DFT results

r²SCAN run on Ga2Al3SeI8Br [P1] finished: average volume per atom = 44.8 Å^3/atom
r2SCAN+rVV10 run on TeSe2 [P-3] finished: average volume per atom = 27.7 Å^3/atom
r²SCAN run on Mn3Sb [I4/mmm] finished: average volume per atom = 16.1 Å^3/atom
r²SCAN run on LiSrFeAs2 [Cccm] finished: average volume per atom = 20.9 Å^3/atom
rev-vdW-DF2 run on Li3(O2)F [R-3m] finished: average volume per atom = 8.3 Å^3/atom
r²SCAN run on RhIr4 [R-3m] finished: average volume per atom = 14.1 Å^3/atom
r²SCAN run on BaLaScTiO6 [R3] finished: average volume per atom = 13.1 Å^3/atom
r²SCAN run on PaZr5N6 [C2/m] finished: average volume per atom = 12.6 Å^3/atom
r2SCAN+rVV10 run on nitrosonium hexafluorophosphate ((NO)(PF6)) [R3m] finished: average volume per atom = 11.7 Å^3/atom
r²SCAN run on Ti2TaFe2NiAs3 [I-4m2] finished: average volume per atom = 14.7 Å^3/atom
r2SCAN0 run on sodium holmium fluoride (NaHoF4) [P4/nbm] finished: average volume per atom = 12.8 Å^3/atom
r2SCAN+rVV10 run on AgCdBS3 [Cc] finished: average volume per atom = 19.4 Å^3/atom
HSE run on KBC5 [P-6m2] finished: average volume per atom = 12.7 Å^3/atom
r2SCAN+rVV10 run on Si3As2S3 [Imm2] finished: average volume per atom = 21.5 Å^3/atom
r²SCAN run on CsCo4As4 [Cmmm] finished: average volume per atom = 23.9 Å^3/atom
r²SCAN run on CuAuSi3 [Pmma], nonmagnetic calculation finished: average volume per atom = 18.1 Å^3/atom
r2SCAN+rVV10 run on InGe2As [Pmn2_1] finished: average volume per atom = 25.3 Å^3/atom
r²SCAN run on BaCa2Sn3Te3O18 [P312] finished: average volume per atom = 14.2 Å^3/atom
r²SCAN run on NbSbO4 [C2/c] finished: average volume per atom = 13.2 Å^3/atom [experiment: NbSbO4 (Pna21): volume = 13.47 Å³/atom (diffraction)]
r²SCAN run on ZnBe2S3 [Fdd2] finished: average volume per atom = 16.1 Å^3/atom
r²SCAN run on TiMoN2 [R-3m] finished: average volume per atom = 9.7 Å^3/atom
r2SCAN+rVV10 run on HgGa2GeAs4 [I-42m] finished: average volume per atom = 23.7 Å^3/atom
HSE06+D3 run on Cd2AsI [Pbam] finished: average volume per atom = 30.4 Å^3/atom
r²SCAN run on CdAl3Sb4 [I-42m] finished: average volume per atom = 30.5 Å^3/atom